Calculated properties

## monoclinic O7SSrTa in C2/m, monoclinic
r²SCAN results
E_form: -2.4 eV per atom

## orthorhombic CdO6V2 in Pbcn, orthorhombic, (310)-oriented surface
r²SCAN results
surface energy σ: 0.7 J/m²

## cubic Hf3P4 in I-43d, cubic
r2SCAN+rVV10 results
calculated bandgap energy: 0.0 eV

## orthorhombic Ni4O19Sr12 in Pmmm, orthorhombic
r²SCAN results
total magnetic moment per atom: 0.0 μB per atom

## CoIr in P63/mmc
r²SCAN results
shear modulus μ: 129 GPa
modulus of elasticity: 336 GPa

## NiO in P63/mmc
r2SCAN+U results
ρ: 6.72 g/cc
E_compound − E_competing phases: 79 meV per atom
measured: NiO (bunsenite, Fm-3m): density 6.898 g/cm³ (298 K)

## orthorhombic GaNiS2 in I2_12_12_1, orthorhombic
r2SCAN+rVV10 results
B0: 92 GPa

## cubic O7Ru2Tb2 in Fd-3m, cubic
r²SCAN results
ρ: 7.97 g/cc
E_compound − E_competing phases: -17 meV per atom

## tetragonal Cu5SSi2 in I4/mmm, tetragonal
r²SCAN results
ρ: 6.16 g/cc
E_compound − E_competing phases: 315 meV per atom
E_coh per atom: 3.86 eV per atom
total DOS at the Fermi energy: 0.38 per eV per atom

## CaCO3 in C2/c
r2SCAN, harmonic results
r2SCAN frequency of the lowest optical mode at Γ (negative values denote imaginary frequencies): 141 1/cm
r2SCAN frequency of the highest-lying Γ phonon before the LO-TO correction: 1395 1/cm
r2SCAN frequency of the softest cell-doubling mode (imaginary shown as negative): 87 1/cm
frequency of the leading phonon instability in r²SCAN (negative, 0 if no mode is unstable): 0 1/cm
maximum phonon frequency (r2SCAN): 1395 1/cm
centre of gravity of the r²SCAN vibrational density of states: 524 1/cm
measured: CaCO3 (Pnma): highest zone-centre phonon 1575 cm⁻¹ (298 K, Raman spectroscopy)

## monoclinic CoFe5GeP2 in Pm, monoclinic
r²SCAN results
calculated bandgap energy: 0.0 eV

## monoclinic GeLaP2 in C2/m, monoclinic
r2SCAN+rVV10 results
ρ: 5.20 g/cc
E_compound − E_competing phases: 84 meV per atom
E_coh per atom: 4.73 eV per atom
total DOS at the Fermi energy: 0.11 per eV per atom

## CaMg3Hg2Bi4 in P2/m
r2SCAN+rVV10 results
B0: 41 GPa

## monoclinic CrLi4N10Si5 in Cm, monoclinic
r²SCAN results
ρ: 3.05 g/cc
E_compound − E_competing phases: 90 meV per atom
E_coh per atom: 5.13 eV per atom

## rhombohedral Hg6S6TiV2 in R-3, rhombohedral
r²SCAN results
E_form: -0.7 eV per atom

## monoclinic B5BaNO7 in P2_1, monoclinic
r2SCANh results
calculated smallest valence-to-conduction band separation at the same k-point: 8.38 eV
ρ: 4.52 g/cc
E_compound − E_competing phases: 31 meV per atom

## monoclinic N4Sr2TiZn2 in P2_1/c, monoclinic
r²SCAN results
total magnetic moment per atom: 0.0 μB per atom

## Y2PdAs2 in P63/mmc, (11-28) surface
r²SCAN results
surface energy σ: 1.1 J/m²

## rhombohedral Hf2NPSe in R3m, rhombohedral
r2SCAN+rVV10 results
total magnetic moment per atom: 0.0 μB per atom

## orthorhombic IrMnNiSnV4 in Pmmm, orthorhombic
r²SCAN results
E_form: -0.3 eV per atom

## monoclinic Na2O11Pa2Ta2 in C2/c, monoclinic
r2SCANh results
calculated bandgap energy: 4.3 eV

## trigonal Mn9RuSn2 in P-3m1, trigonal
r²SCAN results
ρ: 7.31 g/cc
E_compound − E_competing phases: 54 meV per atom
E_coh per atom: 3.52 eV per atom
total DOS at the Fermi energy: 0.67 per eV per atom

## monoclinic AgO5RuTa in P2/m, monoclinic
r²SCAN results
cell volume per atom: 13 Å³ per atom

## orthorhombic LaZn2 in Imma, orthorhombic
r²SCAN results
shear modulus μ: 19 GPa
modulus of elasticity: 51 GPa

## trigonal Al3B7N2O12 in P3m1, trigonal
DD-RSH-CAM results
calculated bandgap energy: 11.1 eV

## triclinic BaCa2O48V18 in P-1, triclinic
r2SCAN+U results
shear modulus μ: 25 GPa
modulus of elasticity: 63 GPa

## rhombohedral As2Cu4P2Ti in R-3m, rhombohedral
r2SCAN+rVV10 results
cell volume per atom: 16 Å³ per atom

## tetragonal Co2GeS4 in I-42m, tetragonal
r²SCAN results
total magnetic moment per atom: 0.0 μB per atom

## Sn2Sb2O5 in P21/c
r2SCAN+rVV10 results
ρ: 6.80 g/cc
E_compound − E_competing phases: 82 meV per atom
E_coh per atom: 4.46 eV per atom
total DOS at the Fermi energy: 0.08 per eV per atom

## orthorhombic GaPdS3 in Pnma, orthorhombic
r2SCAN+rVV10 results
E_form: -0.6 eV per atom

## Mg2TaO4 in C2221
r²SCAN results
total magnetic moment per atom: 0.0 μB per atom

## Na3VO4 in P63mc
r²SCAN results
ρ: 2.56 g/cc
E_compound − E_competing phases: 14 meV per atom
measured: Na3VO4 (cubic): density 2.722 g/cm³